DFT results

In experiments on NbSi2 (P6222), the C33 is 468 GPa (single crystal, resonant ultrasound spectroscopy), the C44 is 145.3 GPa (single crystal, resonant ultrasound spectroscopy), the Poisson's ratio is 0.18 (295 K, resonant ultrasound) and the Debye temperature is 579 K (calorimetric, low-temperature specific heat). According to PBE, C40 NbSi2 [P6222] has an elastic constant C33 of 441.1 GPa, an elastic constant C44 of 133.1 GPa, a Poisson's ratio (Hill average) of 0.182, a longitudinal speed of sound in a polycrystal of 8.059 km/s, a transverse speed of sound in a polycrystal of 5.024 km/s and an elastic Debye temperature of 672.2 K.
At the HSE06@PBE level, triclinic NaBH₈O₇ [P1̄] (+2% biaxial strain in the (001) plane) shows a calculated band gap of 6.26 eV.
According to PBEsol, tetragonal Zr₂SrBaO₆ [P4/mmm] (-0.75% biaxial strain in the (001) plane) has an energy relative to the unstrained cell of 2.025 meV/atom and a mean in-plane stress, positive in tension of -2.926 GPa.
At the PBEsol level, CSi5 [P3m1] shows a bulk modulus of 101 GPa.
According to PBE, orthorhombic Cr₂PAs [Pmn2₁] (+1% uniaxial strain along [010]) has a lattice constant a of 3.132 Å, a lattice constant b of 5.590 Å, a lattice constant c of 6.083 Å, a density of 6.545 g/cm³, a mean distance to the nearest neighbour of 2.341 Å and a shortest distance from P to its first shell of neighbours of 2.299 Å.
According to PBEsol, orthorhombic GeSi₂ [Imm2] (-0.8% biaxial strain in the (001) plane) has a longest distance from Si to its first shell of neighbours of 2.392 Å and a strain normal to the (001) plane of 0.621 %.
When HfO2 (P21/c) is measured, the shear modulus is 109.2 GPa (powder, sonic resonance at room temperature). When HfO2 (monoclinic, P21/c) is measured, the Young's modulus is 240 GPa (298 K). According to r2SCAN, t-HfO₂ has a shear modulus (Hill average) of 64.29 GPa, a Young's modulus (Hill average) of 174.4 GPa, an elastic constant C11 of 396.0 GPa, an elastic constant C12 of 247.2 GPa and an elastic constant C13 of 71.83 GPa.
As measured, unstrained TiBaO3 (Amm2) has a volume of 12.85 Å³/atom (diffraction). According to rigid-ion Morse (force field), orthorhombic perovskite TiBaO₃ (-2.4% biaxial strain in the (001) plane) (remark: doubtful) has a volume of 12.4 Å³ per atom.
According to PET-OMat-S (machine-learned potential), rhombohedral HgAc₄CuGe₂ [R3̄m] has a shear modulus (Hill average) of 16.29 GPa, a Young's modulus (Hill average) of 43.97 GPa, an elastic constant C11 of 70.66 GPa, an elastic constant C12 of 40.30 GPa, an elastic constant C13 of 36.38 GPa and an elastic constant C33 of 70.66 GPa.
According to revTPSS, tetragonal In₄BaSi₃ [P4/mmm] (+2.4% uniaxial strain along [100]) has a density of states within about 0.2 eV of the Fermi level of 0.488 states/eV per atom.
At the rev-vdW-DF2 level, PdAsSe [Immm] (at 20 GPa) shows a density of states within about 0.2 eV of the Fermi level of 0.482 states/eV per atom.
Experimentally, Co3Y (R-3m) has a = 5.02, c = 24.4 Å (diffraction). According to PBEsol, rhombohedral Co₃Y [R3̄m] has a lattice constant a of 4.887 Å, a lattice constant c of 23.99 Å, a density of 8.006 g/cm³, a mean distance to the nearest neighbour of 2.504 Å, a shortest distance from Y to its first shell of neighbours of 2.821 Å and a longest distance from Y to its first shell of neighbours of 3.353 Å.